DFT results

HSEsol predicts that AgHg2GaTe4 (space group #121) (-1.2% (001) biaxial strain) has a calculated direct gap Eg,dir of 0.587 eV, a ΔE vs. the undeformed cell of 1.452 meV atom⁻¹ and an avg. in-plane stress (+ = tension) of -0.613 GPa. rSCAN predicts that AgCd2AlSe4 (space group #121) has a calculated direct gap Eg,dir of 1.256 eV. PBEsol+D3(BJ) predicts that BaCu2O2 (space group I41/amd) (+6.75% shear strain between [001] and [100]) has a calculated direct gap Eg,dir of 1.248 eV. r²SCAN predicts that In2AlAsSb2 (space group #119) has a calculated direct gap Eg,dir of 0.455 eV. HSE06 predicts that BaSnN2 (space group #129) (cell parameters taken from BaTiN2) has a calculated direct gap Eg,dir of 1.235 eV. PBE0+SOC gives scheelite-type BaWO4 (space group #88) a calculated direct gap Eg,dir of 7.206 eV. GW (G0W0@r2SCAN) gives MgGeO3 (space group #12) a calculated direct gap Eg,dir of 5.684 eV. In the lab, MgGeO3 (Pbca) shows an optical gap of 5.68 eV (polycrystal, 295 K, diffuse reflectance). r2SCANh gives Sr3SSe2 (space group P-3m1) a calculated direct gap Eg,dir of 3.809 eV. HSE06 gives BaSO3 (space group P21/m) (on the lattice of BaSeO3) a calculated direct gap Eg,dir of 5.932 eV. HSE06 predicts that BaLuO6Br (space group P312) has a calculated direct gap Eg,dir of 2.938 eV. HSE06 predicts that In4Al2P3Sb3 (space group P3m1) has a calculated direct gap Eg,dir of 0.170 eV. r2SCANh gives ordered Mg0.5Cd0.5S (space group #160) a calculated direct gap Eg,dir of 3.022 eV. r²SCAN predicts that BaCN2 (space group R-3m) (+1% biaxial strain in the (0001) plane, other dimensions held) has a calculated direct gap Eg,dir of 4.135 eV. DD-PBE0 gives RbK4CuSb2 (space group #166) a calculated direct gap Eg,dir of 1.831 eV. HSE06 predicts that antiperovskite Ca3SnO (space group #221) (+2.25% (110) biaxial strain, out-of-plane dimension fixed) has a calculated direct gap Eg,dir of 0.393 eV, a ΔE vs. the undeformed cell of 10.28 meV atom⁻¹ and an avg. in-plane stress (+ = tension) of 3.089 GPa. M08-SO gives HgO (space group #154) a calculated direct gap Eg,dir of 5.533 eV. LDA predicts that LaTaO4 (space group #88) has a calculated direct gap Eg,dir of 4.738 eV. HSE06 predicts that ordered Mg0.5Hg0.5S (space group #160) (at a pressure of 1 GPa) has a calculated direct gap Eg,dir of 1.693 eV. HSE12 gives Sc2SiO5 (space group #36) a calculated direct gap Eg,dir of 6.541 eV. HSE06 predicts that Ba2AgN (space group #160) has a calculated direct gap Eg,dir of 1.106 eV. r2SCANh gives Rb2ZnO2 (space group #72) a calculated direct gap Eg,dir of 3.451 eV. HSE06 gives SiO2 (space group #182) a calculated direct gap Eg,dir of 7.354 eV. As measured, SiO2 (P42/mnm) has an optical gap of 8.75 eV (single crystal, 290 K, optical absorption threshold). N12 predicts that ordered CdSe0.6Te0.4 (space group #160) has a calculated direct gap Eg,dir of 0.184 eV. Experiment gives CdSe0.6Te0.4 (hexagonal, P63mc) a band gap of 1.55 eV (film, optical absorption). HSE06 gives K4InI3Br2 (space group #12) a calculated direct gap Eg,dir of 3.373 eV.